{"formula": "W18O49", "sg": "P2/m", "case": "+1.5% biaxial strain in the (001) plane, other dimensions held", "xc": "DFT-r2SCAN", "average nearest-neighbour interatomic distance [Å]": 1.898, "minimum first-shell coordination distance d_min of W [Å]": 1.782, "maximum first-shell W–neighbour separation r_max [Å]": 2.163}
{"formula": "BiCoRh2", "sg": "I4/mmm", "xc": "DFT-PBEsol", "bulk elastic modulus [GPa]": 189}
{"formula": "BiS2Y2", "sg": "I4/mmm", "xc": "MACE-MPA-0 (machine-learned potential)", "remark": "without LO-TO splitting", "top zone-centre optical mode [cm-1]": 305}
{"formula": "SrAu4As4", "sg": "I4/m", "xc": "DFT-r2SCAN", "volume [Å^3/atom]": 23.1}
{"formula": "NbPdTaTe6", "sg": "Cm", "xc": "r²SCAN+rVV10", "average Pd-site bond length (4 nearest neighbors) [Å]": 2.630}
{"formula": "Nb2WSi3C6", "sg": "P3m1", "case": "+6.75% shear strain between [11-20] and [0001]", "xc": "DFT-r2SCAN", "remark": "doubtful: the average over energy may be far from the value at the Fermi level itself, and can even change the other way", "density of electronic states g(E) within roughly 0.4 eV on either side of the Fermi level [states/eV per atom]": 0.356}
{"formula": "CMo3N5Ti3", "sg": "P3m1", "xc": "DFT-r2SCAN", "formation energy from the elements [eV/atom]": -1.02}
{"formula": "BrN3Pb", "sg": "P21/m", "xc": "DFT (LDA)", "remark": "doubtful: it includes the strain energy of another functional's geometry", "formation energy from the elements [eV/atom]": -0.23}
{"formula": "Cu7Pb", "sg": "I4/mmm", "xc": "DFT-HSE06", "remark": "doubtful: it relaxed to a cell whose proportions differ from the given one's by over 8%", "lowest ω_opt(Γ) (< 0 if imaginary) [cm-1]": 59.90}
{"formula": "BiLu2O2", "sg": "I4/mmm", "case": "at 2.5 GPa", "xc": "DFT-PBEsol", "volume [Å^3/atom]": 18.1}
{"formula": "Br10CsP2Rb3", "sg": "Pmm2", "xc": "DFT-r2SCAN", "bulk elastic modulus [GPa]": 11}
{"formula": "AlIn3Ge4O14", "sg": "R-3m", "xc": "DFT-r2SCAN", "hole effective mass mh* harmonically averaged over directions [m₀]": 2.117}
{"formula": "AgAuIn5Pd5", "sg": "Cm", "xc": "DFT (LDA)", "density of electronic states g(E) within roughly 0.4 eV on either side of the Fermi level [states/eV per atom]": 0.356}
{"formula": "HgMgTe2", "sg": "Pmn21", "xc": "DFT-HSE06", "relative energy E_rel (reference: I-42d ordering) [meV atom⁻¹]": -2.080}
{"formula": "MgPt4ZnZr2", "sg": "R-3m", "xc": "MS-PBEl", "density of electronic states g(E) within roughly 0.2 eV on either side of the Fermi level [states/eV per atom]": 0.504}
{"formula": "Cd2Mg3S3Se2", "sg": "Imm2", "xc": "RS-DDH", "theoretical bandgap energy [eV]": 3.27}
{"formula": "C2Hf2NV", "sg": "Imm2", "xc": "PET-MAD-S 1.6 (machine-learned potential)", "lowest ω_opt(Γ) (< 0 if imaginary) [cm-1]": 134.1}
{"formula": "wurtzite MgTe", "case": "-4.5% uniaxial strain along [11-20], other dimensions held", "xc": "DFT-PBEsol", "effective mass of electrons [m₀]": 0.17}
{"formula": "InNi9Sn2", "sg": "P-6m2", "xc": "PET-OMat-S (machine-learned potential)", "second-order elastic constant C44 [GPa]": 70.71, "Poisson's ratio (Hill)": 0.417}
{"formula": "Al2CoO8S", "sg": "Cmmm", "xc": "DFT-HSE06", "largest single-site spin moment (m_max) [μ_B]": 0.893}
{"formula": "S2Se2SnZr", "sg": "P-4", "case": "+2.4% biaxial strain in the (110) plane", "xc": "DFT-r2SCAN", "volume [Å^3/atom]": 32.2}
{"formula": "Cd2Pb2SnSe5", "sg": "I4/mmm", "case": "at 4 GPa", "xc": "DFT-PBEsol", "volume [Å^3/atom]": 24.1}
{"formula": "K2Li2MoO4", "sg": "C2/m", "xc": "DFT-HSE06", "remark": "doubtful", "hole effective mass mh* harmonically averaged over directions [m₀]": 3.384}
{"formula": "Cl3CoTl", "sg": "P63/mmc", "case": "spins up-down-up-down", "xc": "DFT-r2SCAN", "remark": "doubtful: the cells may be in different spin or electronic states, so their differences needn't come from the stated change", "energy relative to the state initialized with parallel spins [meV per Co atom]": 319.6}
{"formula": "C42H24N16Te2", "sg": "P-1", "xc": "r²SCAN+D3(BJ)", "formation energy from the elements [eV/atom]": 0.16}
{"formula": "orthorhombic OPb", "case": "at 0.5 GPa", "xc": "rev-vdW-DF2", "effective mass of electrons [m₀]": 0.31}
{"formula": "GaInS3", "sg": "Cmc21", "case": "+2.4% biaxial strain in the (010) plane", "xc": "r²SCAN+D3(BJ)", "E_strain [meV atom⁻¹]": 10.63, "average in-plane stress (tensile positive) [GPa]": 3.182}
{"formula": "Cr4Se8Zr", "sg": "P-3m1", "case": "spins ferromagnetic", "xc": "DFT-PBEsol", "volume [Å^3/atom]": 19.4}
{"formula": "HfPtO4", "sg": "C2/m", "xc": "SevenNet-0+D3(BJ) (machine-learned potential)", "lowest ω_opt(Γ) (< 0 if imaginary) [cm-1]": 67.25}
{"formula": "Mn3Co5", "sg": "Pmm2", "case": "+1.5% biaxial strain in the (001) plane", "xc": "DFT-PBEsol", "remark": "doubtful", "E_strain [meV atom⁻¹]": 7.942}
{"formula": "HfZr2VN4", "sg": "Cm", "case": "+1.5% uniaxial strain along [100], other dimensions held", "xc": "DFT-HSE06", "density of electronic states g(E) within roughly 0.4 eV on either side of the Fermi level [states/eV per atom]": 0.187, "largest single-site spin moment (m_max) [μ_B]": 1.925}
{"formula": "BaCu2O2", "sg": "I41/amd", "xc": "PET-OMAD-S (machine-learned potential)", "volume [Å^3/atom]": 16.1, "experimental value": "volume 16.48 Å³/atom (diffraction)"}